Q: What does DFT-r2SCAN give for monoclinic InGaAl4P2Sb4 in Cm (remark: without LO-TO splitting)?
A: The highest Γ-point phonon frequency is 427 cm⁻¹.

Task: estimate the rVV10 result for rhombohedral InGeSbSe4 in R3m (remark: without LO-TO splitting).
Answer: highest Γ-point phonon frequency 199 cm⁻¹

Task: estimate the DFT-r2SCAN result for MgTe in P42/mnm (remark: without LO-TO splitting).
Answer: highest Γ-point phonon frequency 277 cm⁻¹

Task: estimate the DFT-HSE06 result for tetragonal Ca5Sb2OTe in P4/mmm (remark: without LO-TO splitting).
Answer: highest Γ-point phonon frequency 355 cm⁻¹

Task: estimate the DFT-PBEsol result for rhombohedral Cs2Rb2BeAsP in R3m (ε_biax = +1.5% in the (0001) plane) (remark: without LO-TO splitting).
Answer: highest Γ-point phonon frequency 810 cm⁻¹

Task: estimate the DFT-r2SCAN result for monoclinic LaCuSnS3 in P2_1/m (remark: doubtful: it relaxed to a cell whose proportions differ from the given one's by over 8%; without LO-TO splitting).
Answer: highest Γ-point phonon frequency 301 cm⁻¹

Q: What does r²SCAN+D4 give for tetragonal Cs2SeI4 in I4/mmm (remark: without LO-TO splitting)?
A: The highest Γ-point phonon frequency is 138 cm⁻¹.

Task: estimate the PET-MAD-S 1.6 (machine-learned potential) result for antiferrodistortive SrTiO3 ([110]–[001] shear strain: +3.6%) (remark: without LO-TO splitting).
Answer: highest Γ-point phonon frequency 811 cm⁻¹
Experimentally, unstrained SrTiO3 (cubic perovskite, Pm-3m) has a highest zone-centre phonon of 544 cm⁻¹ (single crystal, 300 K, infrared ellipsometry).

Q: What does DFT-r2SCAN give for tetragonal Y4MgZn in P4/mmm (remark: without LO-TO splitting)?
A: The highest Γ-point phonon frequency is 224 cm⁻¹.

Q: What does DFT-HSE06 give for Cs3RbTe2 in P-4m2 (+1.5% biaxial strain in the (001) plane) (remark: without LO-TO splitting)?
A: The highest Γ-point phonon frequency is 74 cm⁻¹.

Q: What does PET-OMat-S (machine-learned potential) give for trigonal SrLa2Se3 in P-3m1 (remark: without LO-TO splitting)?
A: The highest Γ-point phonon frequency is 181 cm⁻¹.

Q: What does DFT-HSE06 give for tetragonal Cu3AgCl4 in I-42m (ε_biax = +1.6% in the (001) plane) (remark: without LO-TO splitting)?
A: The highest Γ-point phonon frequency is 223 cm⁻¹.

Task: estimate the DFT-HSE06 result for In4AlP4As in Imm2 (+1.5% biaxial strain in the (010) plane) (remark: without LO-TO splitting).
Answer: highest Γ-point phonon frequency 393 cm⁻¹

Task: estimate the r²SCAN+D3(BJ)-ATM result for trigonal Mg2SiO4 in P-3m1 (ε_biax = +3% in the (0001) plane) (remark: without LO-TO splitting).
Answer: highest Γ-point phonon frequency 980 cm⁻¹
When unstrained Mg2SiO4 (Fd-3m) is measured, the highest zone-centre phonon is 834 cm⁻¹ (Raman).

Q: What does DFT-PBEsol give for tetragonal In4BiSb2Se in I-42m (ε_biax = -1% in the (100) plane) (remark: without LO-TO splitting)?
A: The highest Γ-point phonon frequency is 169 cm⁻¹.

Task: estimate the DFT-r2SCAN result for tetragonal BaAg2Sn2 in I4/mmm (ε_biax = +1.5% in the (100) plane) (remark: without LO-TO splitting).
Answer: highest Γ-point phonon frequency 140 cm⁻¹

Task: estimate the PET-OMat-S (machine-learned potential) result for hexagonal ScNiSi in P-62m (remark: without LO-TO splitting).
Answer: highest Γ-point phonon frequency 339 cm⁻¹

Q: What does DFT-r2SCAN give for Pb3Zn2Te5 in I-4m2 (remark: without LO-TO splitting)?
A: The highest Γ-point phonon frequency is 168 cm⁻¹.

Q: What does r²SCAN+D3(BJ) give for orthorhombic SbF3 in Ama2 (at p = 2 GPa) (remark: without LO-TO splitting)?
A: The highest Γ-point phonon frequency is 572 cm⁻¹.

Q: What does DFT-HSE06 give for tetragonal HfIn2Ga in I-4m2 (remark: without LO-TO splitting)?
A: The highest Γ-point phonon frequency is 177 cm⁻¹.

Task: estimate the SevenNet-0 (machine-learned potential) result for hexagonal Pd3Al in P6_3/mmc (remark: without LO-TO splitting).
Answer: highest Γ-point phonon frequency 204 cm⁻¹

Q: What does DFT-r2SCAN give for tetragonal MgMnNi2C in P4/mmm (remark: not the ground state; doubtful; without LO-TO splitting)?
A: The highest Γ-point phonon frequency is 584 cm⁻¹.

Q: What does PET-OMAD-S (machine-learned potential) give for rhombohedral MgHf2C in R-3m (remark: without LO-TO splitting)?
A: The highest Γ-point phonon frequency is 613 cm⁻¹.

Task: estimate the MACE-MPA-0 (machine-learned potential) result for Zn2STe in P3m1 (+3% uniaxial strain along [11-20]) (remark: without LO-TO splitting).
Answer: highest Γ-point phonon frequency 285 cm⁻¹

Q: What does DFT-HSE06 give for cubic FeSi2 in Fm-3m (ε_biax = +1% in the (111) plane) (remark: without LO-TO splitting)?
A: The highest Γ-point phonon frequency is 329 cm⁻¹.

Task: estimate the MACE-MPA-0 (machine-learned potential) result for cubic AgCoP in F-43m (remark: without LO-TO splitting).
Answer: highest Γ-point phonon frequency 266 cm⁻¹

Q: What does DFT-r2SCAN give for monoclinic GeHfO3 in P2_1/m (remark: without LO-TO splitting)?
A: The highest Γ-point phonon frequency is 682 cm⁻¹.

Q: What does PET-OMat-S (machine-learned potential) give for Cu6Zn2N in Fm-3m (remark: without LO-TO splitting)?
A: The highest Γ-point phonon frequency is 503 cm⁻¹.

Task: estimate the DFT-r2SCAN result for WTa5C6 in C222 (remark: without LO-TO splitting).
Answer: highest Γ-point phonon frequency 739 cm⁻¹

Q: What does DFT-PBEsol give for hexagonal MoP (ε_biax = -1% in the (11-20) plane) (remark: without LO-TO splitting)?
A: The highest Γ-point phonon frequency is 421 cm⁻¹.
Experiment gives unstrained MoP (P-6m2) a highest zone-centre phonon of 409 cm⁻¹ (single crystal, Raman at room temperature).

Task: estimate the DFT-PBEsol result for orthorhombic CaIrAu in Imma (remark: without LO-TO splitting).
Answer: highest Γ-point phonon frequency 217 cm⁻¹

Q: What does PET-OMat-S (machine-learned potential) give for HfTiC in Fmmm (remark: without LO-TO splitting)?
A: The highest Γ-point phonon frequency is 516 cm⁻¹.